First-principles data

PtPd₃Rb₂O₆ [R3̄m] was studied in HSE06 hybrid DFT, where its computed E_gap equals 2.70 eV.
AcCl₃ [P6₃/m] (compare: elements) was studied in GGA-PBEsol, where its PBEsol equilibrium volume equals 28.13 A^3/atom and its PBEsol formation enthalpy ΔHf at 0 K equals -2.584 eV/atom. In the lab, AcCl3 (P63/m) shows a volume of 28.74 Å³/atom (diffraction).
Within GGA-PBEsol, ThB₂ [P6/mmm] is found to have a thermal pressure coefficient at 300 K (PBEsol) of 2.95 MPa/K.
Within r²SCAN+rVV10, CuTe [P4/nmm] is found to have a magnetic moment per atom of 0.00 μB per atom.
Rb₂SiO₃ [Cmcm] was studied in the static χ⁽²⁾, static, by perturbation theory, where its maximum static nonlinear optical coefficient d over all directions for parallel polarisations equals 0.00 pm/V and its static powder SHG coefficient equals 0.00 pm/V.
α-UCdO₄ was studied in r²SCAN+D4, where its magnetic moment per atom equals 0.00 μB per atom.
Within HSE06 hybrid DFT, 2H-MoS₂ [P6₃/mmc] is found to have a computed E_gap of 1.45 eV.
KSn3SbTe5 [Cm] was studied in r2SCAN meta-GGA, where its volumetric mass density equals 5.56 g/cm3 and its cohesive energy (E_coh) equals 2.83 eV/atom.
Ni₅O₇H₄ [C2] was studied in r2SCAN meta-GGA, where its volumetric mass density equals 5.18 g/cm3, its decomposition energy (negative if stable) equals 59 meV/atom and its cohesive energy (E_coh) equals 4.35 eV/atom.
Within DFT-LDA, Cs2LiRhCl6 [Fm-3m] is found to have an absorption length at 30.4 nm (TDDFT) of 83.4 nm, an absorption length at 58.4 nm (TDDFT) of 8.9 nm, a TD-DFT reflectivity R at λ = 30.4 nm of 0.46 %, a TD-DFT reflectivity R at λ = 58.4 nm of 14.7 % and an absorption length ratio L_abs(30.4 nm)/L_abs(58.4 nm) of 9.4.
Within r²SCAN, of the electrons alone, at long wavelengths, CdAgLaAs₂ [P3m1] is found to have a birefringence δ of 0.079 and an optical index n of 3.840.
Al₆NaGe [Cmcm] was studied in r²SCAN+rVV10, where its volumetric mass density equals 3.03 g/cm3, its decomposition energy (negative if stable) equals 36 meV/atom, its cohesive energy (E_coh) equals 3.52 eV/atom and its density of states at the Fermi energy equals 0.27 per eV per atom.